Simulation summary

Mo3WSi8 (space group Immm) by PBEsol -> lattice parameter a 4.520 Å, lattice parameter b 7.821 Å, length of lattice vector c 9.038 Å, D_calc 7.239 g/cm^3, mean NN distance 2.586 Å, shortest interatomic distance d_min 2.574 Å
tetragonal WGe2 (tungsten digermanide) (space group I4/mmm), tungsten-site molybdenum, substituted fraction x = 1/9 by PBE -> mean density of states in a window of roughly ±0.4 eV centred on EF 0.281 states/eV per atom
monoclinic Cu4SeSO10 (space group Cm) by PBE -> enthalpy of formation -0.72 eV per atom
orthorhombic GeSiO4 (space group Cmmm) by r2SCAN -> enthalpy of formation -2.37 eV per atom
zinc-blende ZnS (space group F-43m) by PBE -> mean atomic volume 20.0 Å^3/atom; vs experiment: volume 20.51 Å³/atom (diffraction)
Sc3InN4 (space group Pmmm), Cd substituting for In, 1 in 4 by PBEsol (remark: doubtful: it includes the strain energy of another functional's geometry) -> energy of substitution 1.46 eV
orthorhombic Al5GaAsP5 (space group Pmm2), neutral phosphorus-on-aluminum antisite defect (next to 1 As and 3 P), 24-atom supercell by PBE+D3(BJ) -> maximum site-projected spin moment 0.000 Bohr magnetons
monoclinic Bi4S3Te3 (space group Cm), sulfur-site selenium (site 1 of 3), substituted fraction x = 1/9 by PBE+D3(BJ) -> energy of substitution 0.18 eV
orthorhombic TiZr2C3 (space group Immm), (001) surface plane, slab thickness = 19.5 Å by PBE -> mean NN distance 2.234 Å, separation of the film's two opposite outermost atomic planes 17.61 Å, shortest interatomic distance d_min 2.147 Å
rutile (titania), (100) surface plane, slab thickness = 11.5 Å by PET-OMat-S (machine-learned potential) -> surface energy σ 0.65 J/m^2; vs experiment: TiO2 (rutile, P42/mnm): mean surface energy 2.2 J/m² (calorimetry)
Al4Te2SeS (space group P3m1), Sn substituting for Al (site 2 of 4), 1 in 16 by PBEsol+D3 (remark: doubtful: it includes the strain energy of another functional's geometry) -> energy of substitution 1.22 eV
trigonal AgGaO2 (silver gallium oxide) (space group P3m1), (11-20) surface plane, slab thickness = 6.4 Å by PBE (remark: doubtful: the cells may differ in a second way, such as a distortion that only some of them made, so their differences needn't come from the stated change) -> surface energy σ 0.09 J/m^2
rock-salt rubidium fluoride, (001) surface plane, slab thickness = 14.4 Å by AM05 -> surface energy σ 0.18 J/m^2
trigonal CV2 (space group P-3m1), (10-10) surface plane, slab thickness = 9.9 Å by PBE (remark: doubtful: it includes the strain energy of another functional's geometry) -> surface energy σ 3.41 J/m^2
orthorhombic Pd2GeSi (space group Pmn2_1), (100) surface plane, slab thickness = 5.2 Å by r2SCAN (remark: doubtful: it includes the strain energy of another functional's geometry) -> surface energy σ 1.20 J/m^2
ferroelectric LN, (11-20) surface plane, slab thickness = 10.3 Å by PBE -> conduction band minimum below the vacuum level 3.90 eV; vs experiment: LiNbO3 (R3c): electron affinity 1.5 eV
WCuAl4 (space group Cmme), (110) surface, 9.0 Å film by PBEsol -> workfunction 4.29 eV
monoclinic NiRuGe2 (space group P2_1), (001) surface plane, slab thickness = 14.2 Å by PBE -> mean density of states in a window of roughly ±0.2 eV centred on EF 0.533 states/eV per atom
cubic Cu2O (dicopper oxide) (space group Pn-3m), (111) surface plane, slab thickness = 9.8 Å by PBE+D3 -> conduction band minimum below the vacuum level 4.19 eV; vs experiment: Cu2O (cuprite, Pn-3m): electron affinity 3.3 eV (approximate)
FeNiB2 (space group Pmn21) by PBE -> mean atomic volume 8.0 Å^3/atom
tetragonal AGS, (110) surface plane, slab thickness = 6.1 Å by PBE0@PBE -> conduction band minimum below the vacuum level 3.53 eV
Si3C2 (space group R-3m), B substituting for C (site 2 of 2), 1 in 16 by PBE -> mean density of states in a window of roughly ±0.4 eV centred on EF 0.101 states/eV per atom
orthorhombic VNbO5 (space group Pmc2_1) by PBE -> D_calc 3.300 g/cm^3, mean NN distance 1.784 Å, lattice parameter a 3.443 Å, lattice parameter b 5.491 Å, length of lattice vector c 11.92 Å, mean interatomic distance between niobium and its 5 nearest neighbouring atoms 1.951 Å
tetragonal NiFe2Ru (space group P4/mmm) by PBEsol -> magnetization M 1.28 μB per atom
alpha-lanthanum(III) sulfide, (010) surface plane, slab thickness = 6.1 Å by HSE06@PBE -> ionization potential (IP) 5.49 eV
GeSb2Se2Te2, sheet by LDA (remark: doubtful) -> ionization potential (IP) 4.84 eV
Hf3ZrS7Se (space group P1), Nb substituting for Hf (site 2 of 3), 1 in 6 by PBE+D3(BJ) (remark: doubtful) -> net spin magnetization integrated over the cell 1 Bohr magnetons, maximum site-projected spin moment 0.498 Bohr magnetons
rhombohedral W3Ag3Ta2 (space group R-3m) by EAM (force field) -> Hill shear modulus 83.68 GPa, Hill-averaged Young's modulus 225.6 GPa, highest phonon frequency at q = 0 for the cell used in the calculation 220.2 cm^-1
tetragonal TaSiAs (space group P4/nmm) by PET-OMAD-S (machine-learned potential) -> mean atomic volume 15.8 Å^3/atom; vs experiment: volume 16.03 Å³/atom (diffraction)
trigonal Mo3TaN4 (space group P-3m1), neutral tantalum vacancy, 32-atom supercell by PBE -> avg. 1NN radial relaxation around the defect (+ outward, − inward) 0.017 Å, largest host-atom relaxation distance 0.088 Å
rhombohedral BiPt2Lu2Sb (space group R3m) by PBEsol -> lattice parameter a 4.598 Å, length of lattice vector c 22.57 Å, D_calc 12.91 g/cm^3, mean NN distance 2.785 Å, shortest interatomic distance d_min 2.756 Å
rhombohedral As2FeAlO6 (space group R3m) by LAK (remark: doubtful: it includes the strain energy of another functional's geometry) -> enthalpy of formation -1.88 eV per atom